[optB88-vdW] β-SeO2, +0.8% (001) biaxial strain: V/N = 14.4 Å3/atom [experiment: unstrained SeO2 (P42/mbc): volume 14.65 Å³/atom (173 K, diffraction)]
[r2SCAN+rVV10] monoclinic Na2Pb2S3 (C2/m): V/N = 28.0 Å3/atom
[PBEsol+D3] Be2SnGeP4 (I-4): electron band mass = 0.34 m₀
[PET-OMAD-S (machine-learned potential)] tetragonal Cu2IrGa (P4/mmm): arithmetic mean of the Voigt and Reuss shear moduli = 72.56 GPa, polycrystalline Young's modulus (Hill) = 193.5 GPa, C11 = 268.3 GPa, C12 = 187.4 GPa, C13 = 144.6 GPa, C33 = 259.9 GPa
[LDA] B8 AlAs, +2.4% (0001) biaxial strain: V/N = 18.1 Å3/atom [experiment: unstrained AlAs (F-43m): volume 22.67 Å³/atom (diffraction)]
[rVV10] 1T-ZrTe2 (P-3m1), uniaxial [11-20] strain of +3% (remark: without LO-TO splitting): top zone-centre optical mode = 199 1/cm
[MACE-MPA-0 (machine-learned potential)] rhombohedral Ba2FeGa (R3m): bulk elastic modulus = 16 GPa
[PBEsol] full-Heusler Ba2AuSb: V/N = 33.4 Å3/atom